First-principles data

| formula | symmetry | system | functional | remark | result | observed |
|---|---|---|---|---|---|---|
| PdCs₂I₂F₄ | C2/m | +0.5% uniaxial strain along [010] | DFT (PBEsol) | doubtful | mean electron effective mass 0.19 electron masses | - |
| rhombohedral Bi | R-3m | -1% biaxial strain in the (0001) plane | DFT-LDA | - | density of states within about 0.2 eV of the Fermi level 0.090 states/eV per atom; energy relative to the unstrained cell 1.780 meV/atom; mean in-plane stress, positive in tension -0.807 GPa | - |
| NbMoCo4 | F-43m | - | DFT (PBE) | doubtful: it includes the strain energy of another functional's geometry | formation energy 0.02 eV per atom | - |
| Ge₂SSe | - | 2D form, +2% biaxial strain in its plane | DFT (r2SCAN) | doubtful: it relaxed to a cell whose proportions differ from the given one's by over 8% | ionization potential 5.33 eV | - |
| ScInAl2O6 | R3 | -4.5% uniaxial strain along [0001] | DFT (PBE) | - | lattice constant a 5.196 Å; lattice constant c 12.83 Å; density 5.144 g/cm³; mean distance to the nearest neighbour 1.934 Å; shortest distance from Al to its first shell of neighbours 1.887 Å; longest distance from Al to its first shell of neighbours 1.974 Å | - |
| Co₆TiLiC₂ | P4/mmm | - | DFT (r2SCAN) | - | density of states within about 0.2 eV of the Fermi level 0.440 states/eV per atom; spin polarisation near the Fermi level -11.36 %; largest spin moment on one atom 1.605 μB | - |
| tetragonal BiOBr | - | - | SevenNet-l3i5+D3(BJ) (machine-learned potential) | - | volume 20.7 Å³ per atom | volume 20.64 Å³/atom (diffraction) |
| B3 AlP | - | - | DFT-LDA | - | volume 20.2 Å³ per atom | - |